{"formula": "tetragonal Ti3Rh2Ag", "sg": "P4/mmm, tetragonal", "xc": "DFT (PBEsol)", "direction-averaged ρλ [10⁻¹⁶ Ω m²]": 7.691, "bulk resistivity × MFP, basal plane [10⁻¹⁶ Ω m²]": 7.111, "c-axis resistivity–mean free path product [10⁻¹⁶ Ω m²]": 9.192, "ν (Hill average)": 0.377, "polycrystalline longitudinal sound velocity [km s⁻¹]": 5.172, "transverse elastic wave velocity in the polycrystal [km s⁻¹]": 2.296}
{"formula": "trigonal NaLi2LaP2", "sg": "P-3m1, trigonal", "xc": "DFT (PBEsol)", "remark": "doubtful", "static dielectric constant ε0": 26.3}
{"formula": "cubic Mg6TlGaN", "sg": "F-43m, cubic", "xc": "DFT (r2SCAN)", "density of electronic states g(E) within roughly 0.4 eV on either side of the Fermi level [states/eV per atom]": 0.374, "maximum phonon frequency at Γ (simulation cell) [cm⁻¹]": 467.4, "alloy formation enthalpy from the Fm-3m parent compounds Mg6Tl2N and Mg6Ga2N [meV per atom]": 5.732}
{"formula": "trigonal CsRb2ScP2O8", "sg": "P-3m1, trigonal", "xc": "SevenNet-l3i5 (machine-learned potential)", "enthalpy of formation [eV/atom]": -2.54}
{"formula": "orthorhombic BaCa2F6", "sg": "Immm, orthorhombic", "xc": "DFT (PBEsol)", "volume per atom [Å^3/atom]": 15.2}
{"formula": "α-divanadium pentoxide", "xc": "PET-MAD-S 1.6+D3(BJ) (machine-learned potential)", "remark": "without LO-TO splitting", "top zone-centre optical mode [cm⁻¹]": 1000, "measured": "highest zone-centre phonon 996 cm⁻¹ (layered V2O5 (PDF 41-1426), powder, operando Raman spectroscopy)"}
{"formula": "orthorhombic Hf2CrIn", "sg": "Cmmm, orthorhombic", "xc": "r²SCAN+rVV10", "theoretical electronic band gap [eV]": 0.00}
{"formula": "trigonal RbZnInBr6", "sg": "P312, trigonal", "xc": "DFT (PBEsol)", "remark": "without LO-TO splitting", "top zone-centre optical mode [cm⁻¹]": 194}